Simulation summary

Q: What does r2SCAN give for W_V (site 4 of 4) in cubic V₁₅Rh in No. 221 (substituted fraction x = 1/30)?
A: The substitutional energy is -0.04 eV.

Q: What does LDA give for an atomically thin sheet of monoclinic ZrTi₂Sn₂Se₁₀ in No. 12 (1L)?
A: The EA is 5.59 eV.

Q: What does LDA give for a (100) slab of tetragonal Zr₂ZnIn in No. 139 (4.3-Å-thick slab)?
A: The density of states within about 0.2 eV of the Fermi energy is 1.834 states/eV per atom.

Task: estimate the PBEsol result for orthorhombic Co₅NiGa₆ in No. 65.
Answer: E_form -0.34 eV per atom

Task: estimate the HSE06 result for a (010) slab of orthorhombic LaAuIn in No. 62 (9.6-Å-thick slab) (remark: doubtful: the gap is so narrow that the bands may be crossed or inverted).
Answer: calculated E_g^dir 0.097 eV

When Cr2TeO6 (P42/mnm) is measured, a = 4.545, c = 8.995 Å (4 K, neutron powder diffraction).
Task: estimate the HSE06 result for tetragonal Cr₂TeO₆ in No. 136.
Answer: a-axis lattice constant 4.542 angstrom, unit-cell edge length c 9.019 angstrom, ρ 5.846 g/cm³, nearest-neighbor distance averaged over all atoms 1.931 angstrom and minimum interatomic distance 1.916 angstrom

Q: What does PET-OMat-S (machine-learned potential) give for orthorhombic PdAuAl₂ in No. 31 (remark: doubtful: the cell and its end members may not have kept one structure)?
A: The alloy formation enthalpy from the Pnma parent compounds AuAl and PdAl is -12.68 meV per atom.

Task: estimate the MS1 result for a (110) film of CaSnO3 (about 12 Å thick (on the ordered crystal's own axes), with Pb for the outermost Ca).
Answer: IP 5.95 eV

Measurements on bulk Ga2O3 (β, C2/m) find a smallest direct gap of 4.9 eV (ARPES).
Task: estimate the TM result for a (010) slab of orthorhombic Ga₂O₃ in No. 60 (7.5-Å-thick slab).
Answer: calculated E_g^dir 1.150 eV

Q: What does optPBE-vdW give for tetragonal Pd₁₄InSb in No. 123?
A: The density of states within about 0.4 eV of the Fermi energy is 1.114 states/eV per atom.

Q: What does PBEsol give for Au_Pd (site 3 of 4) in keithconnite (Pd₂₀Te₇) (substituted fraction x = 1/20)?
A: The density of states within about 0.4 eV of the Fermi energy is 0.438 states/eV per atom.

Task: estimate the r2SCAN result for Y4InSeS2 in I-4m2.
Answer: shear sound speed (polycrystalline) 2.969 km/s and Debye temperature derived from elastic moduli 339.3 K